Simulation summary

According to r²SCAN, Al₄Mo₃Ti₉ (space group Pmm2) has a site magnetic moment (max.) of 1.15 Bohr magnetons, a μ_0M_s of 0.00 T, an absolute spin polarisation at the Fermi level of 0.00 % and a ferromagnetic stabilization energy relative to the lowest competing magnetic order of -13 meV per magnetic atom.
According to r²SCAN, GaTi₂V (space group P6̄m2) has a site magnetic moment (max.) of 1.72 Bohr magnetons, a μ_0M_s of 0.00 T, an absolute spin polarisation at the Fermi level of 0.00 % and a ferromagnetic stabilization energy relative to the lowest competing magnetic order of -77 meV per magnetic atom.
According to r²SCAN+rVV10, Co₂InIr₂NaS₈ (space group P1̄) has a site magnetic moment (max.) of 1.93 Bohr magnetons, a μ_0M_s of 0.00 T and a ferromagnetic stabilization energy relative to the lowest competing magnetic order of -44.4 meV per magnetic atom.
According to r²SCAN+U, Gd4MgMnCr2O12 (space group P-1) (remark: the magnetic order is undecided) has a site magnetic moment (max.) of 6.86 Bohr magnetons, a μ_0M_s of 0.16 T and a ferromagnetic stabilization energy relative to the lowest competing magnetic order of -13 meV per magnetic atom.
According to r²SCAN, Co₄HNi₇Pd (space group P4/mmm) has a site magnetic moment (max.) of 2.03 Bohr magnetons, a μ_0M_s of 1.07 T, an absolute spin polarisation at the Fermi level of 68 % and a ferromagnetic stabilization energy relative to the lowest competing magnetic order of 16 meV per magnetic atom.
According to r²SCAN, CrFe₉Mn₆Ti₆Zr₂ (space group R3̄m) has a site magnetic moment (max.) of 2.69 Bohr magnetons, a μ_0M_s of 0.83 T and an absolute spin polarisation at the Fermi level of 15 %.
According to r²SCAN, AgO₃Zr (space group I4/mmm) (remark: the magnetic order is undecided) has a site magnetic moment (max.) of 0.30 Bohr magnetons, a μ_0M_s of 0.13 T, an absolute spin polarisation at the Fermi level of 46 % and a ferromagnetic stabilization energy relative to the lowest competing magnetic order of 0.0 meV per magnetic atom.
At the r²SCAN+rVV10 level, F₇LaRu (space group P2₁/c) shows a site magnetic moment (max.) of 1.13 Bohr magnetons and a μ_0M_s of 0.00 T.
At the r²SCAN level, C₂Sr₅Te (space group Cm) shows a site magnetic moment (max.) of 0.11 Bohr magnetons, a μ_0M_s of 0.00 T, an absolute spin polarisation at the Fermi level of 15 % and a ferromagnetic stabilization energy relative to the lowest competing magnetic order of 155 meV per magnetic atom.
According to r²SCAN+U+rVV10, Co₂O₅Sb₂ (space group Pbam) has a site magnetic moment (max.) of 2.47 Bohr magnetons, a μ_0M_s of 0.00 T and a ferromagnetic stabilization energy relative to the lowest competing magnetic order of -27 meV per magnetic atom.
According to r²SCAN+U, ferric oxide (Fe₂O₃) (space group Pna2₁) has a site magnetic moment (max.) of 3.90 Bohr magnetons, a μ_0M_s of 0.00 T and a ferromagnetic stabilization energy relative to the lowest competing magnetic order of -234.4 meV per magnetic atom. Measurements on Fe2O3 (Pna21) find an ordered moment of 3.9 μB (nanostructure, for Fe, neutron powder diffraction at 200 K) and a saturation moment per atom of 0.09378 μB (nanostructure, 5 K, SQUID magnetometry).
According to r²SCAN, BeFeSi₂ (space group I4̄m2) has a site magnetic moment (max.) of 1.89 Bohr magnetons, a μ_0M_s of 0.00 T, an absolute spin polarisation at the Fermi level of 0.00 % and a ferromagnetic stabilization energy relative to the lowest competing magnetic order of -127.1 meV per magnetic atom.
According to r²SCAN+rVV10, 1T-niobium ditelluride (space group P3̄m1) (remark: the magnetic order is undecided) has a site magnetic moment (max.) of 0.21 Bohr magnetons, a μ_0M_s of 0.00 T, an absolute spin polarisation at the Fermi level of 0.00 % and a ferromagnetic stabilization energy relative to the lowest competing magnetic order of -2 meV per magnetic atom.
According to r²SCAN, Ba122 (BaFe₂As₂) (space group I4/mmm) has a site magnetic moment (max.) of 2.91 Bohr magnetons, a μ_0M_s of 0.00 T, an absolute spin polarisation at the Fermi level of 0.00 % and a ferromagnetic stabilization energy relative to the lowest competing magnetic order of -279 meV per magnetic atom. Experiment gives BaFe2As2 (I4/mmm) an ordered moment of 0.87 μB (for Fe).
According to r²SCAN+U, BaLaYMnO6 (space group Cmcm) has a site magnetic moment (max.) of 2.53 Bohr magnetons, a μ_0M_s of 0.00 T and a ferromagnetic stabilization energy relative to the lowest competing magnetic order of -62.6 meV per magnetic atom.
At the HSE06 level, BaCaO₆Re₂ (space group P4₂/nmc) shows a site magnetic moment (max.) of 1.32 Bohr magnetons, a μ_0M_s of 0.00 T and a ferromagnetic stabilization energy relative to the lowest competing magnetic order of -407 meV per magnetic atom.
At the r²SCAN level, CuMoN₄Zr₂ (space group P1) (remark: the magnetic order is undecided) shows a site magnetic moment (max.) of 0.72 Bohr magnetons, a μ_0M_s of 0.00 T, an absolute spin polarisation at the Fermi level of 0.00 % and a ferromagnetic stabilization energy relative to the lowest competing magnetic order of -3 meV per magnetic atom.
According to r²SCAN, NiPd6Tl (space group P4/mmm) (remark: the magnetic order is undecided) has a site magnetic moment (max.) of 1.21 Bohr magnetons, a μ_0M_s of 0.21 T and an absolute spin polarisation at the Fermi level of 34 %.
According to HSE06, CrMoO₄ (space group I4₁md) has a site magnetic moment (max.) of 2.46 Bohr magnetons, a μ_0M_s of 0.74 T and a ferromagnetic stabilization energy relative to the lowest competing magnetic order of 3 meV per magnetic atom.
At the r²SCAN+rVV10 level, Cr2RuSb6 (space group P21/c) shows a site magnetic moment (max.) of 2.98 Bohr magnetons, a μ_0M_s of 0.00 T, an absolute spin polarisation at the Fermi level of 0.00 % and a ferromagnetic stabilization energy relative to the lowest competing magnetic order of -94 meV per magnetic atom.
At the r²SCAN level, Ba₃MoOSe₄ (space group Pnma) shows a site magnetic moment (max.) of 0.68 Bohr magnetons, a μ_0M_s of 0.00 T and a ferromagnetic stabilization energy relative to the lowest competing magnetic order of -9 meV per magnetic atom.
At the PBEsol level, Co₅Zr (space group F4̄3m) shows a site magnetic moment (max.) of 1.70 Bohr magnetons, a μ_0M_s of 1.05 T, an absolute spin polarisation at the Fermi level of 68 % and a ferromagnetic stabilization energy relative to the lowest competing magnetic order of 79 meV per magnetic atom.
At the PBEsol level, As₆Co₄Ga₆MnO₁₈RhSr₁₂ (space group C222) shows a site magnetic moment (max.) of 0.82 Bohr magnetons, a μ_0M_s of 0.00 T, an absolute spin polarisation at the Fermi level of 19 % and a ferromagnetic stabilization energy relative to the lowest competing magnetic order of 8 meV per magnetic atom.
According to r²SCAN+rVV10, Cr₂OSe₄Si (space group C2/m) has a site magnetic moment (max.) of 2.86 Bohr magnetons, a μ_0M_s of 0.00 T and a ferromagnetic stabilization energy relative to the lowest competing magnetic order of -8 meV per magnetic atom.
According to r²SCAN+rVV10, Co₂H₂Mn₃O₁₂Si (space group P2/m) has a site magnetic moment (max.) of 2.36 Bohr magnetons, a μ_0M_s of 0.00 T and a ferromagnetic stabilization energy relative to the lowest competing magnetic order of -48 meV per magnetic atom.
At the r²SCAN+rVV10 level, La₂S₆TiW (space group P4/mcc) shows a site magnetic moment (max.) of 1.27 Bohr magnetons, a μ_0M_s of 0.00 T and an absolute spin polarisation at the Fermi level of 0.00 %.
According to r²SCAN, Al₃Fe₂Pd (space group Pmmm) has a site magnetic moment (max.) of 2.15 Bohr magnetons, a μ_0M_s of 0.00 T, an absolute spin polarisation at the Fermi level of 0.00 % and a ferromagnetic stabilization energy relative to the lowest competing magnetic order of -36 meV per magnetic atom.
At the r²SCAN+U level, Zn2CrO4 (space group Fd-3m) shows a site magnetic moment (max.) of 1.56 Bohr magnetons, a μ_0M_s of 0.00 T and a ferromagnetic stabilization energy relative to the lowest competing magnetic order of -2 meV per magnetic atom.
According to r²SCAN+U, vanadium sesquioxide (V₂O₃) (space group Pbcn) (remark: the magnetic order is undecided) has a site magnetic moment (max.) of 1.55 Bohr magnetons, a μ_0M_s of 0.95 T and a ferromagnetic stabilization energy relative to the lowest competing magnetic order of 0.0 meV per magnetic atom. As measured, V2O3 (monoclinic) has an ordered moment of 1.2 μB (for V, low-temperature phase).
According to r²SCAN+U, Mo₃O₅ (space group P3̄) has a site magnetic moment (max.) of 1.68 Bohr magnetons and a μ_0M_s of 0.00 T.
At the r²SCAN level, Ag₂Hf₁₃Pd₅ (space group P4/mmm) (remark: the magnetic order is undecided) shows a site magnetic moment (max.) of 0.42 Bohr magnetons, a μ_0M_s of 0.03 T, an absolute spin polarisation at the Fermi level of 8 % and a ferromagnetic stabilization energy relative to the lowest competing magnetic order of 0.0 meV per magnetic atom.
At the r²SCAN level, Cs48CrAg15Te16 (space group I4mm) (remark: the magnetic order is undecided) shows a site magnetic moment (max.) of 4.84 Bohr magnetons, a μ_0M_s of 0.01 T and a ferromagnetic stabilization energy relative to the lowest competing magnetic order of 0.0 meV per magnetic atom.